Computed values

Within DFT (PBEsol), Sn₂NbTiO₆ (space group I4mm) ((001) in-plane biaxial strain of -1.5%) is found to have a unit-cell parameter a of 5.507 Å, a unit-cell parameter c of 8.509 Å, a mass per unit volume of 6.102 g/cm³, a mean nearest-neighbour distance of 1.991 Å, a minimum distance from O to its nearest neighbors of 1.779 Å and a longest O–neighbour distance in the first coordination sphere of 2.015 Å. ordered Hf₀.₅Ti₀.₅Si (space group Pmn2₁) ((001) in-plane biaxial strain of -0.75%) was studied in DFT (PBE), where its unit-cell parameter a equals 3.688 Å, its b lattice parameter equals 6.664 Å, its unit-cell parameter c equals 5.164 Å, its mass per unit volume equals 7.392 g/cm³, its mean nearest-neighbour distance equals 2.525 Å and its minimum distance from Ti to its nearest neighbors equals 2.568 Å. Hf₂Zr₂CN₃ (space group Imm2) ((010) in-plane biaxial strain of +2%) was studied in DFT (PBEsol), where its unit-cell parameter a equals 4.638 Å, its b lattice parameter equals 4.519 Å, its unit-cell parameter c equals 9.307 Å, its mass per unit volume equals 10.10 g/cm³, its mean nearest-neighbour distance equals 2.257 Å and its minimum distance from C to its nearest neighbors equals 2.250 Å. Ga₃PAs₂ (space group P3m1) ((0001) in-plane biaxial strain of +0.5%) was studied in DFT (PBE), where its unit-cell parameter a equals 4.025 Å, its unit-cell parameter c equals 9.790 Å, its mass per unit volume equals 4.714 g/cm³, its mean nearest-neighbour distance equals 2.439 Å, its minimum distance from P to its nearest neighbors equals 2.389 Å and its longest P–neighbour distance in the first coordination sphere equals 2.441 Å. Co₂Ag₂Al₃ (space group Cm) (uniaxial [001] strain of +1%) was studied in DFT (PBE), where its unit-cell parameter a equals 11.44 Å, its b lattice parameter equals 2.844 Å, its unit-cell parameter c equals 6.879 Å, its mass per unit volume equals 6.656 g/cm³, its mean nearest-neighbour distance equals 2.490 Å and its minimum distance from Ag to its nearest neighbors equals 2.599 Å. In the lab, Zr0.5Ti0.5O2 (orthorhombic, Pbcn) shows a density of 5.15 g/cm³ (theoretical density from unit cell). ordered Zr₀.₅Ti₀.₅O₂ (space group P2₁) was studied in DFT-LDA, where its unit-cell parameter a equals 4.906 Å, its b lattice parameter equals 5.030 Å, its unit-cell parameter c equals 5.064 Å, its mass per unit volume equals 5.466 g/cm³, its mean nearest-neighbour distance equals 1.977 Å and its conventional unit cell angle β equals 99.12 degrees. InGa₃Se₃S (space group P3m1) ((0001) in-plane biaxial strain of +0.8%) was studied in PBE+D3(BJ), where its unit-cell parameter a equals 3.815 Å, its unit-cell parameter c equals 15.80 Å, its mass per unit volume equals 4.942 g/cm³, its mean nearest-neighbour distance equals 2.496 Å, its minimum distance from Se to its nearest neighbors equals 2.485 Å and its longest Se–neighbour distance in the first coordination sphere equals 2.615 Å. Au2Bi2PNCl2 (space group R3m) (at 4.5 GPa) was studied in rVV10, where its unit-cell parameter a equals 3.882 Å, its unit-cell parameter c equals 41.94 Å, its mass per unit volume equals 8.444 g/cm³, its mean nearest-neighbour distance equals 2.494 Å, its minimum distance from Au to its nearest neighbors equals 2.245 Å and its longest Au–neighbour distance in the first coordination sphere equals 2.443 Å. Within DFT (PBEsol), MgCdZn2S4 (space group P3m1) (+3% uniaxial strain along [0001]) is found to have a unit-cell parameter a of 3.879 Å, a unit-cell parameter c of 13.27 Å, a mass per unit volume of 3.799 g/cm³, a mean nearest-neighbour distance of 2.376 Å, a minimum distance from S to its nearest neighbors of 2.337 Å and a longest S–neighbour distance in the first coordination sphere of 2.538 Å. In the lab, Ti (fcc, Fm-3m) shows a = 4.116 Å (film, nanostructure, nanocrystalline, ECR plasma sputtered on NaCl, X-ray and electron diffraction). In the lab, Ti (phase not stated) shows a density of 4510 kg/m³ (100 K). fcc Ti was studied in DFT (PBE), where its unit-cell parameter a equals 4.113 Å, its mass per unit volume equals 4.568 g/cm³, its mean nearest-neighbour distance equals 2.909 Å and its minimum distance from Ti to any other atom equals 2.909 Å. Within DFT (PBEsol), KPrH2 (space group P-3m1) (at 1.5 GPa) is found to have a unit-cell parameter a of 3.362 Å, a unit-cell parameter c of 6.732 Å, a mass per unit volume of 4.587 g/cm³ and a mean nearest-neighbour distance of 2.506 Å. In the lab, HfSiO4 (hafnon, I41/amd) at ambient pressure shows a density of 6.97 g/cm³ (calculated from X-ray cell, synthetic). Within DFT (PBE), HfSiO₄ (space group P-3m1) (pressure: 0.5 GPa) is found to have a unit-cell parameter a of 5.539 Å, a unit-cell parameter c of 10.18 Å, a mass per unit volume of 3.322 g/cm³, a mean nearest-neighbour distance of 1.746 Å, a minimum distance from Si to its nearest neighbors of 1.624 Å and a longest Si–neighbour distance in the first coordination sphere of 1.670 Å. Within DFT (PBE), YSc₃In₂N₆ (space group Cm) is found to have a unit-cell parameter a of 14.40 Å, a b lattice parameter of 3.303 Å, a unit-cell parameter c of 6.516 Å, a mass per unit volume of 5.901 g/cm³, a mean nearest-neighbour distance of 2.262 Å and a conventional unit cell angle β of 102.5 degrees. RbIn₃Se₂ (space group P6/mmm) was studied in DFT (PBEsol) (remark: doubtful), where its unit-cell parameter a equals 6.394 Å. Within DFT (PBEsol), Ti₃Ni₃Ga₂B (space group Amm2) ((001) in-plane biaxial strain of +2%) is found to have a unit-cell parameter a of 3.043 Å, a b lattice parameter of 11.72 Å, a unit-cell parameter c of 6.498 Å, a mass per unit volume of 6.732 g/cm³, a mean nearest-neighbour distance of 2.324 Å and a minimum distance from Ga to its nearest neighbors of 2.422 Å. Mn₂Fe₃Ni₅ (space group P2/m) ((001) in-plane biaxial strain of -1.5%) was studied in DFT (PBE), where its unit-cell parameter a equals 6.146 Å, its b lattice parameter equals 2.559 Å, its unit-cell parameter c equals 7.541 Å, its mass per unit volume equals 8.241 g/cm³, its mean nearest-neighbour distance equals 2.492 Å and its minimum distance from Ni to its nearest neighbors equals 2.483 Å. Within r2SCAN meta-GGA, In₅GaAs₆ (space group P-4m2) (pressure: 1 GPa) is found to have a unit-cell parameter a of 4.242 Å, a unit-cell parameter c of 18.04 Å, a mass per unit volume of 5.593 g/cm³, a mean nearest-neighbour distance of 2.589 Å, a minimum distance from In to its nearest neighbors of 2.620 Å and a longest In–neighbour distance in the first coordination sphere of 2.626 Å. Within r2SCAN meta-GGA, Sr₂HfNbO₆ (space group P4/mmm) (pressure: 9 GPa) is found to have a unit-cell parameter a of 4.015 Å, a unit-cell parameter c of 8.044 Å, a mass per unit volume of 6.947 g/cm³, a mean nearest-neighbour distance of 2.166 Å, a minimum distance from O to its nearest neighbors of 1.986 Å and a longest O–neighbour distance in the first coordination sphere of 2.036 Å. RbKAu6S4 (space group Cm) (-1.5% uniaxial strain along [001]) was studied in DFT (PBE), where its unit-cell parameter a equals 20.53 Å, its b lattice parameter equals 4.453 Å, its unit-cell parameter c equals 8.383 Å, its mass per unit volume equals 6.842 g/cm³, its mean nearest-neighbour distance equals 2.497 Å and its minimum distance from K to its nearest neighbors equals 3.278 Å. In experiments on unstrained BaGaGeH (P3m1), a = 4.334, c = 5.189 Å (diffraction). Within DFT (PBE), BaGaGeH (space group P3m1) ((11-20) in-plane biaxial strain of +4.5%) is found to have a unit-cell parameter a of 4.505 Å, a unit-cell parameter c of 5.465 Å, a mass per unit volume of 5.011 g/cm³ and an ε⊥ (normal to the (11-20) plane) of -1.695 %. Within DFT (PBE), Hf₂Nb (space group P-3m1) (pressure: 1 GPa) is found to have a unit-cell parameter a of 3.206 Å, a unit-cell parameter c of 14.22 Å, a mass per unit volume of 11.80 g/cm³, a mean nearest-neighbour distance of 2.934 Å, a minimum distance from Hf to its nearest neighbors of 2.974 Å and a longest Hf–neighbour distance in the first coordination sphere of 3.206 Å. Co₂Pt₃PdNi₂ (space group Pmm2) ((100) in-plane biaxial strain of -3%) was studied in DFT (PBE), where its unit-cell parameter a equals 3.881 Å, its b lattice parameter equals 3.706 Å, its unit-cell parameter c equals 7.278 Å, its mass per unit volume equals 14.71 g/cm³, its mean nearest-neighbour distance equals 2.554 Å and its minimum distance from Pd to its nearest neighbors equals 2.590 Å. A 2D sheet of In₂PBr was studied in DFT (PBEsol), where its unit-cell parameter a equals 3.803 Å, its b lattice parameter equals 5.471 Å, its mean nearest-neighbour distance equals 2.648 Å, its z_max − z_min of the atomic positions equals 9.394 Å, its minimum distance from P to its nearest neighbors equals 2.557 Å and its longest P–neighbour distance in the first coordination sphere equals 2.814 Å. Within DFT-LDA, WTi₃O₈ (space group Cm) is found to have a unit-cell parameter a of 9.779 Å, a b lattice parameter of 3.901 Å, a unit-cell parameter c of 7.493 Å, a mass per unit volume of 5.729 g/cm³, a mean nearest-neighbour distance of 1.908 Å and a conventional unit cell angle β of 112.5 degrees. Ta₂CN (space group Imm2) (Imm2-ordered, unlike-pair fraction 75%) was studied in DFT (PBEsol), where its unit-cell parameter a equals 2.972 Å, its b lattice parameter equals 11.42 Å, its unit-cell parameter c equals 5.152 Å, its mass per unit volume equals 14.73 g/cm³ and its mean nearest-neighbour distance equals 2.215 Å. Within DFT (PBEsol), CaZrPd4Bi2 (space group R-3m) (at 4 GPa) is found to have a unit-cell parameter a of 4.723 Å, a unit-cell parameter c of 23.48 Å, a mass per unit volume of 10.71 g/cm³, a mean nearest-neighbour distance of 2.775 Å, a minimum distance from Zr to its nearest neighbors of 2.669 Å and a longest Zr–neighbour distance in the first coordination sphere of 2.829 Å. Within DFT-LDA, ScGaAl₂O₆ (space group R3) is found to have a unit-cell parameter a of 4.918 Å, a unit-cell parameter c of 13.38 Å, a mass per unit volume of 4.702 g/cm³, a mean nearest-neighbour distance of 1.887 Å, a minimum distance from Sc to its nearest neighbors of 2.004 Å and a longest Sc–neighbour distance in the first coordination sphere of 2.179 Å. KEuHfWO₆ (space group F-43m) was studied in DFT (PBEsol), where its unit-cell parameter a equals 8.022 Å, its mass per unit volume equals 8.355 g/cm³ and its mean nearest-neighbour distance equals 2.137 Å. Within DFT (PBE), Ba₂ZrPbO₆ (space group P4/mmm) ((110) in-plane biaxial strain of -0.5%) is found to have a unit-cell parameter a of 6.027 Å, a unit-cell parameter c of 4.266 Å, a mass per unit volume of 7.169 g/cm³, a mean nearest-neighbour distance of 2.283 Å, a minimum distance from O to its nearest neighbors of 2.077 Å and a longest O–neighbour distance in the first coordination sphere of 2.189 Å. Experimentally, unstrained SnSe2 (P-3m1) has a = 3.811, c = 6.137 Å (powder X-ray diffraction). Experimentally, unstrained SnSe2 (trigonal, P-3m1) has a density of 6.01 g/cm³. Within PBE+D3(BJ), 1T-SnSe2 (space group P-3m1) (+3% uniaxial strain along [1-100]) is found to have a unit-cell parameter a of 3.923 Å, a unit-cell parameter c of 5.912 Å, a mass per unit volume of 5.932 g/cm³, a mean nearest-neighbour distance of 2.732 Å, a minimum distance from Sn to its nearest neighbors of 2.732 Å and a longest Sn–neighbour distance in the first coordination sphere of 2.771 Å. Within r2SCAN meta-GGA, Zr₃Ti₃C₂N₄ (space group Cm) (uniaxial [010] strain of +1%) is found to have a unit-cell parameter a of 16.34 Å, a b lattice parameter of 3.187 Å, a unit-cell parameter c of 5.464 Å, a mass per unit volume of 6.159 g/cm³, a mean nearest-neighbour distance of 2.184 Å and a minimum distance from C to its nearest neighbors of 2.165 Å. GeCSi6 (space group Cm) (-3.6% biaxial strain in the (100) plane) was studied in r2SCAN meta-GGA, where its unit-cell parameter a equals 13.09 Å, its b lattice parameter equals 3.530 Å, its unit-cell parameter c equals 5.957 Å, its mass per unit volume equals 3.068 g/cm³, its mean nearest-neighbour distance equals 2.110 Å and its minimum distance from Si to its nearest neighbors equals 1.913 Å.